Calculated properties

Q: What does PBEsol give for UFe2Si2 [I4/mmm] (+2.25% biaxial strain in the (001) plane)?
A: The volume is 14.4 Å³ per atom.

Task: estimate the PET-OMat-S (machine-learned potential) result for ordered In0.75Ga0.125Al0.125N [P3m1].
Answer: volume 14.7 Å³ per atom

Task: estimate the MS-PBEl result for NbCr3Al2C2 [P3m1].
Answer: volume 11.9 Å³ per atom

Q: What does r2SCAN give for Hf2VIn [P4/mmm] (+0.5% biaxial strain in the (001) plane)?
A: The volume is 19.7 Å³ per atom.

Q: What does PET-OMAD-S (machine-learned potential) give for ordered PbS0.4Se0.4Te0.2 [C2/m] (-2.25% [010] uniaxial strain)?
A: The volume is 27.8 Å³ per atom.

Task: estimate the SOGGA result for stannite Cu2CdGeSe4 ((100) biaxial strain, ε = -1.5%).
Answer: volume 22.2 Å³ per atom

Task: estimate the PBEsol result for ZrNb3C2P2 [P3m1].
Answer: volume 13.8 Å³ per atom

Task: estimate the rVV10 result for C2N4O4Te3 [C2/c].
Answer: volume 17.3 Å³ per atom

Task: estimate the PBEsol result for Li2TlGaSe4 [C2].
Answer: volume 24.9 Å³ per atom

Q: What does MACE-MPA-0 (machine-learned potential) give for ordered In0.6Al0.3Ga0.1P [Pm] ((100) biaxial strain, ε = -4.5%)?
A: The volume is 22.9 Å³ per atom.

Q: What does PBEsol+SOC give for MgAu2SnSe4 [I-4]?
A: The volume is 26.4 Å³ per atom.

Q: What does HSE06 give for ordered In0.5Ga1.5NAs [R3m] (under 8 GPa pressure)?
A: The volume is 16.5 Å³ per atom.

Q: What does PBEsol give for CsBaP [F-43m]?
A: The volume is 39.9 Å³ per atom.

Task: estimate the PET-MAD-S 1.6 (machine-learned potential) result for Nb3Ru4Al [R-3m].
Answer: volume 15.4 Å³ per atom

Q: What does rev-vdW-DF2 give for ZrMo2O8 [P-3m1] (under 6 GPa pressure)?
A: The volume is 12.6 Å³ per atom.
Experiment gives ZrMo2O8 (C2/c) at ambient pressure a volume of 13.00 Å³/atom (diffraction).

Q: What does PET-MAD-S 1.6 (machine-learned potential) give for CaIn2 [R-3m]?
A: The volume is 28.8 Å³ per atom.

Q: What does r2SCAN give for H4MnAs3NS6 [R3]?
A: The volume is 18.3 Å³ per atom.
As measured, H4MnAs3NS6 (R3) has a volume of 17.63 Å³/atom (93 K, diffraction).

Q: What does PBEsol give for Sr3Pd3Ga2Sn [Ima2]?
A: The volume is 22.2 Å³ per atom.

Q: What does HSE06 give for Y3ScGa4O12 [Pm]?
A: The volume is 10.7 Å³ per atom.

Q: What does PET-MAD-S 1.6 (machine-learned potential) give for ordered SrZn2Ge0.5Si1.5 [P-4m2] ((001) biaxial strain, ε = -1%)?
A: The volume is 19.1 Å³ per atom.

Task: estimate the BEEF-vdW result for Mn2B [I4/mcm] (-1.5% uniaxial strain along [100]).
Answer: volume 8.7 Å³ per atom
As measured, unstrained Mn2B (I4/mcm) has a volume of 9.29 Å³/atom (diffraction).

Q: What does SOGGA give for Hf2Rh2Zn [Immm]?
A: The volume is 16.8 Å³ per atom.

Q: What does MACE-MPA-0 (machine-learned potential) give for Sc2FeAlC [P4/mmm]?
A: The volume is 15.0 Å³ per atom.

Task: estimate the N12 result for Ca4Sn3O10 [I4/mmm].
Answer: volume 13.1 Å³ per atom

Task: estimate the LDA result for Ti4AlPbC2 [P-6m2].
Answer: volume 13.9 Å³ per atom

Task: estimate the PBEsol+SOC result for HfAu4 [I4/mmm].
Answer: volume 17.6 Å³ per atom

Q: What does PET-OMat-S (machine-learned potential) give for Fe3Pb4 [C2/m]?
A: The volume is 21.5 Å³ per atom.

Q: What does r2SCAN give for Sb2B3N5 [I-4m2]?
A: The volume is 9.3 Å³ per atom.

Q: What does LDA give for HgGaAlSe3Te [P1]?
A: The volume is 26.2 Å³ per atom.

Task: estimate the PBEsol result for CuPtNi2Al2 [Amm2] (-1.6% uniaxial strain along [001]).
Answer: volume 12.3 Å³ per atom

Q: What does MACE-MPA-0 (machine-learned potential) give for Nb2Ta5 [I4/mmm]?
A: The volume is 18.3 Å³ per atom.

Task: estimate the LDA result for Ag3Zn [Pm-3m].
Answer: volume 15.4 Å³ per atom